First-principles data

- In-Zn-O in the amorphous phase (In:Zn at. ratio 1:5), Zn atom (bonded to 4 O; 3.98 Å from the defect) at an O vacancy holding one H (charge -1; as H on metal; the missing O was bonded to 1 In and 3 Zn; nearest metals Zn at 1.8 Å, Zn at 2.2 Å, In at 2.3 Å, Zn at 2.5 Å and Zn at 3.1 Å): LAK on r2SCAN geometries (remark: such values missed their lab check; a learned potential made the glass; it may ionize in a larger cell; metals trap two of the electrons, and in HSE06 such forms are almost never as stable as charge +1; the sign means little, as η is near 1) quadrupole coupling C_Q of ⁶⁷Zn 35.6 MHz
- HfSiO4 in I41/amd, Al on Si's site, charge +1, spin 1, about C2 symmetry, nucleus: Si with 4 O at 1.62 to 1.63 Å, 3.27 Å from the atom with the most spin, mean of 2 alike: DD-PBE0 on HSE06 geometries (remark: a lower, rearranged state exists; the isotropic part lacks core polarization) isotropic ²⁹Si hyperfine coupling a 1.70 MHz, axial ²⁹Si hyperfine coupling b (A∥ = a + 2b) -0.22 MHz
- CH4* → CH3* + H* step on an Mo(110) surface pre-dosed with 5.3 CH3 per nm², 1.12 nm² surface supercell: harmonic transition-state theory on r2SCAN+rVV10//rev-vdW-DF2 (remark: the same calculation in rev-vdW-DF2 missed its lab check on clean surfaces' barriers; the barrier may be too high, as the path starts above the reactants' lowest state) log10 of the forward rate constant in s⁻¹ (200 °C) 0.0, log10 of the forward rate constant in s⁻¹ (300 °C) 1.8, log10 of the forward rate constant in s⁻¹ (400 °C) 3.0, log10 of the backward rate constant in s⁻¹ (300 °C, per site at unit coverages) 3.4, log10 of the reaction probability per collision from the gas (300 °C, if the layer doesn't block it) -9.6
- the gas-phase reaction SiCl(CH3)3 + Si(O)(OSiH3)3 → SiCl(CH2)(CH3)2 + Si(OH)(OSiH3)3, second reactant: a molecular model of a non-bridging oxygen, which is an Si-O radical; surface modeled: silica: ωB97M-V//ωB97X-D3(BJ) (remark: not checked against measurements) activation enthalpy at 298 K (from separated reactants, doublet path) -16.3 kJ/mol
- substitutional Cl on the O site in amorphous In-Ga-O (In:Ga = 1:1), charge -1, as a chloride ion, with two electrons trapped near it, with Cl bonded to In at 2.53 Å, In at 2.62 Å, Ga at 2.66 Å: DFT-r2SCAN (remark: a learned potential made the glass; in a larger cell the conduction band may take its electrons; the ion has left its site, so it's more like an interstitial near a neutral vacancy) highest harmonic wavenumber of the defect's atoms, with the host held 284 cm-1, Bader charge of that Cl -0.66 e
- gaseous SnCl(NMe2)2, name: chlorobis(dimethylamido)tin: ωB97M-V//ωB97X-D3(BJ) (remark: not checked against measurements; spin-contaminated) vertical ionization energy 7.41 eV
- Pbcn-phase HfO2 with La and Ta substituting 12.5% and 12.5% of the cations, respectively, fully relaxed, single Hf24La4Ta4O64 SQS: HSE06 on r2SCAN+rVV10 geometries (remark: not checked against measurements) calculated band gap (counting any defect levels) 5.48 eV
- RhAl (rhodium aluminide) in Pm-3m, No. 221, Rh_{i}: DFT-r2SCAN (remark: this method missed its lab check on diffusion in compounds) migration barrier 0.43 eV, activation energy of diffusion, formation plus migration (stoichiometric crystal at 300 °C) 7.86 eV
- low quartz (silica), H_{i}–B_{Si} pair, most favourable atomic arrangement for each defect charge: HSEsol (remark: not checked against measurements) relaxation volume (charge 0) -5.8 Å³, slope of the formation energy with tensile biaxial strain in the (001) plane (charge 0) 21 meV/%, slope of the formation energy with tensile strain under uniaxial stress along [100] (charge 0, minimum over orientations) -11 meV/%, slope of the formation energy with tensile strain under uniaxial stress along [100] (charge 0, maximum over orientations) 38 meV/%
- gas-phase ion-pair formation e⁻ + CoCl2(py) → CoCl2⁻ + pyridine⁺ + e⁻, py: pyridine: r2SCAN-D4//ωB97X-D3(BJ) (remark: not checked against measurements) thermochemical threshold energy at 0 K 7.62 eV
- the reaction AlH2(N(CH3)2)* → AlH2* + N(CH3)2* on Al-terminated RuAl(100): harmonic transition-state theory on r2SCAN+rVV10//rev-vdW-DF2 (remark: the same calculation in rev-vdW-DF2 missed its lab check on barriers) log10 of the forward rate constant in s⁻¹ (200 °C) -1.5, log10 of the forward rate constant in s⁻¹ (300 °C) 1.1, log10 of the forward rate constant in s⁻¹ (400 °C) 2.8, log10 of the backward rate constant in s⁻¹ (300 °C, per site at unit coverages) 9.4, log10 of the reaction probability per collision from the gas (300 °C) 0.0
- ZrPtGe in Pnma, No. 62, lattice constants ordered as b < a < c: DFT-r2SCAN lattice constant a 6.694 Å, lattice constant b 3.988 Å, lattice constant c 7.699 Å; vs lab value: a = 6.658, b = 3.975, c = 7.665 Å (295 K, diffraction, on the paper's own axes)
- a-InGaZnO4 surface, no adsorbates, etch step HBr(g) → Br (on 2 Zn) + H (on 1 O) (HBr splitting its H-Br bond, starting over Ga and O), surface unit cell of 1.16 nm²: rev-vdW-DF2//r2SCAN+rVV10 (remark: not checked against measurements; one patch of a glass that a learned potential made) reaction energy (from the separated reactants to the product) -2.47 eV
- COH* → CO* + H* step on the Al-terminated γ-TiAl(110) slab: harmonic transition-state theory on RPBE//rev-vdW-DF2 log10 of the forward rate constant in s⁻¹ (200 °C) 6.2, log10 of the forward rate constant in s⁻¹ (300 °C) 7.4, log10 of the forward rate constant in s⁻¹ (400 °C) 8.3, log10 of the backward rate constant in s⁻¹ (300 °C, per site at unit coverages) -0.4
- hydrogen interstitial defect in amorphous In-Ga-Zn oxide of metal composition In:Ga:Zn = 3:2:1, one H–Ga bond (1.57 Å) and one H–Zn bond (1.82 Å), first O neighbour of H at 2.29 Å, defect in the -1 charge state: DFT-r2SCAN (remark: a learned potential made the glass; this method's wavenumbers just missed their lab check) highest harmonic wavenumber of H 1929 cm-1, Bader charge of H -0.41 e
- a shorted capacitor of polar (Pca21) Hf0.5Zr0.5O2 (111) between Ru(0001) electrodes, 6 cation planes thick, ordered alloy, hcp Ru strained to fit the film, abrupt single-domain model, polarization counted from cubic fluorite, with 1/2 N added for each outermost cation at its top interface: PBEsol on r2SCAN+rVV10 geometries (remark: not checked against measurements) difference between the polarities in the two interfaces' mean electron barrier (polarized up minus down) -0.04 eV, energy difference between the polarities (polarized up minus down) -0.46 J/m²